AgBaNaGeSe₄ in I4̄, No. 82 by r²SCAN → formation energy -1.08 eV/atom
InBSb₂ in P4̄m2, No. 115 by PET-OMat-S (machine-learned potential) → formation energy 0.35 eV/atom
K2HfRuO6 in Fm-3m by r²SCAN (remark: doubtful: the cells may be in different spin or electronic states, so their differences needn't come from the stated change) → formation energy -2.13 eV/atom
Ag3AuAl in Cm by PBEsol → formation energy -0.13 eV/atom
ZnCdMg₂Se₄ in Pmm2, No. 25 by vdW-DF3-opt1 → formation energy -0.93 eV/atom
IrCdAgH₆ in F4̄3m, No. 216 by vdW-DF2 → formation energy 0.01 eV/atom
Cu3Au-type MgPt₃ by LAK → formation energy -0.61 eV/atom [observed: formation enthalpy = -178 kJ/mol (powder, 298 K, solution calorimetry in tin)]
PtRhRuMo in Pmmm, No. 47 by PBEsol → formation energy -0.19 eV/atom
CdCu₂GeSeS₃ in P1, No. 1 by r²SCAN → formation energy -0.49 eV/atom
Ag₂SrGeP in I4mm, No. 107 by SCAN (remark: doubtful: it includes the strain energy of another functional's geometry) → formation energy -0.48 eV/atom
AlNi₂Si₂ in P3̄m1, No. 164 by rMS-RPBEl → formation energy -0.42 eV/atom
Pb₄S₂SeTe in C2/m, No. 12 by PBEsol → formation energy -0.49 eV/atom
Al₄SiGe₃P₄ in Cm, No. 8 by r²SCAN → formation energy -0.42 eV/atom
GaCuNa₂F₆ in C2/m, No. 12 by r²SCAN → formation energy -2.59 eV/atom
InGa3As2SbP in Pm by AM05 → formation energy -0.22 eV/atom
MoTi₃ in Imma, No. 74 by HSE06 → formation energy 0.04 eV/atom